When C₆H₁₆O₁₄ (P1̄, No. 2) (at p = 2 GPa) is calculated with r2SCAN+D3(BJ), the average volume per atom is 6.8 A^3/atom. When C6H16O14 (P-1) at ambient pressure is measured, the volume is 7.50 Å³/atom (295 K, diffraction).
We ran SevenNet-0 (machine-learned potential) on KSbF₆ (Fm3̄m, No. 225) and found that its average volume per atom is 23.7 A^3/atom.
When TiAl₃N₄ (Pm3̄m, No. 221) is calculated with DFT-r2SCAN, the average volume per atom is 8.7 A^3/atom.
We ran DFT-PBEsol on YFeC₂ (Cc, No. 9) and found that its average volume per atom is 11.8 A^3/atom.
We ran DFT-PBEsol on ordered Sn₀.₅Ge₀.₅ (F4̄3m, No. 216) and found that its average volume per atom is 28.5 A^3/atom.
When YLuAl2O6 (P-3m1) (+1% uniaxial strain along [1-100]) is calculated with PET-MAD-S 1.6 (machine-learned potential), the average volume per atom is 11.5 A^3/atom.
We ran PET-OMat-S (machine-learned potential) on PdCuSn₄ (P4/mmm, No. 123) (uniaxial [001] strain of +0.75%) and found that its average volume per atom is 23.2 A^3/atom.
When Sr₂PdCd (P4/mmm, No. 123) is calculated with OFR2, the average volume per atom is 28.1 A^3/atom.
We ran DFT-HSE06 on In2SnS5 (P1) and found that its average volume per atom is 30.5 A^3/atom.
When HfSTe (R3̄m, No. 166) is calculated with rev-vdW-DF2, the average volume per atom is 26.2 A^3/atom.
When Ca2N (R-3m) is calculated with r2SCAN+D3(BJ), the average volume per atom is 23.4 A^3/atom. In the lab, it shows a volume of 24.02 Å³/atom (298 K, diffraction).
When PTe (Cmcm, No. 63) is calculated with r2SCAN+rVV10, the average volume per atom is 24.6 A^3/atom.
We ran DFT-PBEsol on BiTiO₃ (R3̄c, No. 167) and found that its average volume per atom is 11.9 A^3/atom.
When C4H8CuN2O4 (P21/c) (at 6 GPa) is calculated with PET-OMat-S+D3(BJ) (machine-learned potential), the average volume per atom is 6.9 A^3/atom. In the lab, C4H8CuN2O4 (P21/c) at ambient pressure shows a volume of 8.43 Å³/atom (298 K, diffraction).
We ran BEEF-vdW on NiLi2CuO4 (P2/m) and found that its average volume per atom is 9.0 A^3/atom.
We ran WC on Na₂ZnSnSe₄ (I4̄2m, No. 121) and found that its average volume per atom is 23.3 A^3/atom.
We ran DFT-PBEsol on ordered In₀.₁₂₅Ga₀.₃₇₅Al₀.₅As (C2, No. 5) and found that its average volume per atom is 23.6 A^3/atom.
When AsS₂ (C2/m, No. 12) is calculated with rev-vdW-DF2, the average volume per atom is 21.2 A^3/atom.
When zircon-type YVO₄ ((100)-plane biaxial strain: +1%) is calculated with DFT-r2SCAN, the average volume per atom is 13.5 A^3/atom. As measured, unstrained YVO4 (I41/amd) has a volume of 13.28 Å³/atom (diffraction).
When AgInTeSe (Cc, No. 9) (ordering with P1 symmetry, 67% of pairs unlike) is calculated with DFT-HSE06, the average volume per atom is 31.1 A^3/atom.
When MgCdSn2O4 (Cmmm) is calculated with DFT-r2SCAN, the average volume per atom is 14.1 A^3/atom.
We ran HSE12s on Li₂RhGa (F4̄3m, No. 216) ((001)-plane biaxial strain: +1.2%) and found that its average volume per atom is 13.1 A^3/atom. Measurements on unstrained Li2RhGa (F-43m) find a volume of 13.72 Å³/atom (diffraction).
We ran DFT-r2SCAN on HfPd (P4/nmm, No. 129) ((110)-plane biaxial strain: +3%) and found that its average volume per atom is 18.9 A^3/atom.
We ran MACE-MPA-0 (machine-learned potential) on ordered Mg₀.₄Zn₀.₆O (Imm2, No. 44) and found that its average volume per atom is 12.3 A^3/atom.